Formula, Space group, Case, lab value, Functional, Remark, Result
wurtzite BAs, P63mc, -, BAs (F-43m): volume = 13.63 Å³/atom (diffraction), GGA-PBEsol, -, volume per atom 13.6 Å3/atom
Cd3Zn3S2Se4, P3m1, +0.8% uniaxial strain along [1-100], -, M06-SX, -, theoretical E_gap 1.86 eV
chalcopyrite AgInTe2, -, at a pressure of 0.5 GPa, "AgInTe2 (chalcopyrite, I-42d) at ambient pressure: a = 6.42, c = 12.59 Å (298 K), density = 6.08 g/cm³", HSE, -, lattice constant a 6.507 Å; lattice constant c 12.77 Å; crystal density 5.870 g/cm3; mean NN distance 2.799 Å; smallest first-neighbour distance of silver 2.797 Å; maximum distance from Ag to its first-shell neighbors 2.797 Å
hexagonal Zr6PtAl2, "P-62m, hexagonal", -, -, PET-OMAD-S (machine-learned potential), -, polycrystalline shear modulus in the Voigt-Reuss-Hill approximation 46.06 GPa; aggregate Young's modulus Y (VRH) 120.1 GPa; elastic tensor component C11 170.3 GPa; elastic tensor component C12 72.01 GPa; elastic tensor component C13 77.54 GPa; elastic tensor component C33 129.1 GPa
Au3Cu, P4/mmm, -, -, WC+SOC, -, density of states within about 0.2 eV of the Fermi energy 0.309 states/eV per atom; average v_F 10.31 10⁵ m/s
trigonal RhCu2, "P-3m1, trigonal", -, -, GGA-PBEsol, -, density of states within about 0.2 eV of the Fermi energy 0.851 states/eV per atom; average v_F 3.628 10⁵ m/s; unscreened plasma energy averaged over polarisation directions 6.621 eV; unscreened plasma energy in the basal plane 6.813 eV; c-axis Drude plasma frequency 6.219 eV; (ρλ)_avg over directions 7.137 10⁻¹⁶ Ω m²
cubic RhSb, "P2_13, cubic", -, RhSb (Pnma): density = 10.27 g/cm³ (X-ray density), r²SCAN, -, crystal density 10.03 g/cm3; mean NN distance 2.720 Å; lattice constant a 5.300 Å; mean bond length between the Sb site and its 13 nearest neighbours 3.091 Å
Hf2V2W3, R-3m, on the lattice of Ti2V2W3, -, GGA-PBEsol, -, basal-plane ρ_e-ph at 300 K 27.65 micro-ohm cm; phonon-limited electrical resistivity ρ_c at 300 K 24.15 micro-ohm cm; electron-phonon coupling parameter 0.789; electron mean free path λ (300 K) 3.052 nm
ilmenite-type NaNbO3, "R-3, rhombohedral", -, "NaNbO3 (Pbcm): smallest direct gap = 4.45 eV (295 K, spectroscopic ellipsometry)", DD-r2SCANH, -, theoretical minimum direct band gap 6.911 eV
cubic InCuSb, "F-43m, cubic", -, -, GGA-PBEsol, doubtful: two programs disagree under PBEsol, electrical resistivity at 300 K 10.9 micro-ohm cm
orthorhombic NaGaH4, "Cmcm, orthorhombic", -, volume = 13.32 Å³/atom (diffraction), DFT-LDA, -, volume per atom 11.8 Å3/atom
tetragonal Co3SiAl2, "P4/mmm, tetragonal", -, -, SCAN, -, magnetic moment per atom 0.26 μB per atom